First-principles data

Calculations on Ag4MgTi in #65 with DFT-HSE06 yield a cell volume per atom of 17.3 Å³ per atom.
With MACE-MPA-0 (machine-learned potential), we obtain for AsBi2Ca6N in #225 a cell volume per atom of 28.0 Å³ per atom.
With HSE06+D3, we obtain for C5FeO5 in #15 (pressure: 2 GPa) a cell volume per atom of 13.8 Å³ per atom. Experimentally, C5FeO5 (C2/c) at ambient pressure has a volume of 16.01 Å³/atom (diffraction).
With DFT-PBEsol, we obtain for Cr6FeCoB4 in Amm2 (+0.8% biaxial strain in the (001) plane) a cell volume per atom of 9.0 Å³ per atom.